DFT results

| crystal | symmetry | case | theory | result | experiment |
|---|---|---|---|---|---|
| Ag₂CdGeTe₂S₂ | C2, No. 5 | - | HSE06 hybrid DFT | hole Fermi surface complexity factor (HSE06) 1.1; minimum effective mass of holes over all directions at the HSE06 level 0.38 m_e; largest principal hole effective mass (HSE06) 0.99 m_e; HSE06 minimum direct VB1–VB2 splitting near the VBM 0.12 eV; assured N_v*K* for holes (HSE06) 1.1; assured hole density-of-states effective mass (HSE06) 0.60 m_e | - |
| MgGeO3 | Pbca | - | HSE06 hybrid DFT | computed E_g^dir 4.99 eV | optical gap 5.68 eV (polycrystal, 295 K, diffuse reflectance) |
| Mo2OsB2 | Pnnm | (010) surface | r2SCAN meta-GGA | work function Φ 5.1 eV | - |
| ZnAl | R-3m | - | r2SCAN meta-GGA | density 5.03 g cm⁻³; energy relative to competing phases 24 meV atom⁻¹; energy of cohesion 2.51 eV per atom; electronic density of states at the Fermi level N(E_F) 0.29 per eV per atom | - |